Calculations on NaFe2O3 in P21/m with r2SCAN+U yield a theoretical least direct gap of 1.73 eV.
Calculations on La3SiCl2 in Immm (NSP calculation) with r2SCAN yield a shear modulus of 21.8 GPa and a Young's modulus of 57.8 GPa.
With r2SCAN+U+rVV10, we obtain for Ti2O3 in C2/c a largest atomic moment of 0.61 μB, a magnetisation of 0.00 T and a lead of parallel spins over the best other order of -108.2 meV per magnetic atom.
With r2SCAN, we obtain for V3MnB2 in Amm2 a density of 6.15 g/cm³, an energy above competing phases of 78 meV/atom, a cohesive energy of 5.55 eV/atom and a states at Fermi level of 0.35 per eV per atom.
With r2SCAN, we obtain for BaZnGe in I41md a formation energy of -0.5 eV per atom.
With an optimally tuned hybrid (PBE-based), we obtain for ringwoodite (Mg2SiO4) a theoretical excess of the least direct gap over the band gap, by the optimally tuned hybrid of 0.02 eV, a tuned share of exact exchange at short range of 35.3 % and a spread of the Wannier function that it's tuned on of 0.85 Å².
With PBE, we obtain for Sc2Pt4InAl in P4/mmm a bulk modulus of 148 GPa.
With HSE06, we obtain for TlCdO2Cl in C2/m a theoretical band gap of 0.9 eV.
With r2SCANh, we obtain for LuHfSbO6 in P321 a net magnetic moment of 0.0 μB per atom.
With HSE06, we obtain for TlSnF3 in Cm a theoretical least direct gap of 4.14 eV.
Calculations on Ru2NbSn in I4/mmm with r2SCAN yield a formation energy of -0.3 eV per atom.
When NaMnCl3 (R-3) is measured, the formation enthalpy is -214.5 kcal/mol, or -1.86 eV/atom (298 K, solution calorimetry). With r2SCAN+rVV10, we obtain for ilmenite-type NaMnCl3 a formation energy of -1.9 eV per atom.
Calculations on BaCuP in P213 with r2SCAN+rVV10 yield a theoretical least direct gap of 1.19 eV.
With PET-MAD, harmonic (on a structure that the potential relaxed and DFT didn't), we obtain for RbI2Br in P2_13 a lowest optical phonon at Γ (negative if imaginary) by a learned potential of 22 cm⁻¹, a highest phonon at Γ without the LO shift by a learned potential of 159 cm⁻¹, a lowest phonon among the waves that double the cell (negative if imaginary) by a learned potential of 17 cm⁻¹, a most imaginary phonon (negative, or 0 if there is none) by a learned potential of 0 cm⁻¹, a top of the phonon spectrum by a learned potential of 169 cm⁻¹ and a mean phonon frequency by a learned potential of 68 cm⁻¹.
With r2SCAN+U, we obtain for Y2Mo2O7 in I4_1/a a theoretical least direct gap of 1.26 eV.
Calculations on LiVMoO6 in Cm with r2SCAN yield a net magnetic moment of 0.0 μB per atom.
With r2SCAN, we obtain for BaCa3As2O in I4mm an electronic permittivity by r2SCAN of 7.19.
Calculations on CaLaMnO4 in I4mm with r2SCAN+U yield a formation energy of -3.0 eV per atom.
With HSE06, we obtain for Ba2SrCl6 in P-62m a theoretical band gap of 5.7 eV.
Calculations on MgSn2F6 in P-1 with r2SCAN yield a bulk modulus of 14 GPa.
Calculations on MgFe2TiO6 in R3 with r2SCAN+U yield a density of 4.56 g/cm³ and an energy above competing phases of 26 meV/atom.
Calculations on PbMgO3 in R-3 with HSE06 yield a theoretical band gap of 2.4 eV.
Experiment gives Mn3As2 (C2/m) a net moment of 0.198 μB/atom (in a field of 10 kOe, at a low temperature, by magnetometry, on a powder). With r2SCAN, we obtain for Mn3As2 in F-43m a net magnetic moment of 0.0 μB per atom.
In experiments on Na3AuO2 (P42/mnm), the volume is 17.97 Å³/atom (diffraction). Calculations on Na3AuO2 in Fmmm with r2SCAN yield a volume of 18 Å³ per atom.
Calculations on LuY3O6 in R-3 with PBE yield a formation energy of -3.5 eV per atom.
With r2SCAN, we obtain for Mo3Se2I2 in R3 a volume of 25 Å³ per atom.
Calculations on Cs2AgNiF6 in Pmc2_1 with r2SCAN+U yield a formation energy of -2.3 eV per atom.
With HSE06, we obtain for BaC2 in R-3m (NSP calculation) a volume of 24 Å³ per atom.
With r2SCAN+rVV10, we obtain for Rb3Y3Te2S4 in P-3m1 a theoretical band gap of 0.9 eV.
With r2SCAN+rVV10, we obtain for RbIrCl6 in R-3m a theoretical band gap of 0.3 eV.
With r2SCAN+U, we obtain for Cs4K3Fe2F11 in I4/mmm a net magnetic moment of 0.0 μB per atom.
Calculations on Rb2Ge2O3 in I2_13 with an optimally tuned hybrid (PBE-based) yield a tuned share of exact exchange at short range of 39.9 % and a spread of the Wannier function that it's tuned on of 3.16 Å².